First-principles data

PBEsol+U predicts that SrTiO<sub>2</sub>Se (Pmm2) has a calculated bandgap of 1.62 eV.
PBE predicts that MgPt (P2<sub>1</sub>3) (-1% (001) biaxial strain) has an average volume per atom of 16.3 Å^3/atom.
MACE-MPA-0 (machine-learned potential) predicts that Tl<sub>4</sub>TiSnF<sub>12</sub> (P-3m1) has a C<sub>44</sub> of 9.52 GPa, a Hill-averaged Poisson ratio of 0.343, a polycrystalline longitudinal elastic wave velocity v<sub>l</sub> of 2.489 km/s, a v<sub>t</sub> (polycrystal) of 1.217 km/s and a Debye temperature derived from elastic moduli of 155.6 K.
PBEsol predicts that Zr<sub>4</sub>C<sub>3</sub>N (R-3m) has a formation enthalpy of -1.23 eV per atom.
SevenNet-0 (machine-learned potential) predicts that half-Heusler ErAuSn has an average volume per atom of 25.2 Å^3/atom. Experiment gives it a volume of 24.02 Å³/atom (diffraction).
PBEsol predicts that NbVC (P3m1) (remark: doubtful: it includes the strain energy of another functional's geometry) has a formation enthalpy of -0.48 eV per atom.
r2SCAN+D3(BJ) predicts that Mo3ReS8 (Pmm2) (-1.6% biaxial strain in the (010) plane) has an electronic density of states near the Fermi level (within about 0.4 eV) of 0.228 states/eV per atom, an energy relative to the unstrained structure of 6.868 meV per atom and an average in-plane normal stress (+ tensile, − compressive) of -3.924 GPa.
PBE gives Li<sub>2</sub>MgSb<sub>2</sub>O<sub>7</sub> (I4/mmm) (at 3 gigapascals) a calculated lowest direct band-gap energy E<sub>dir</sub> of 1.955 eV.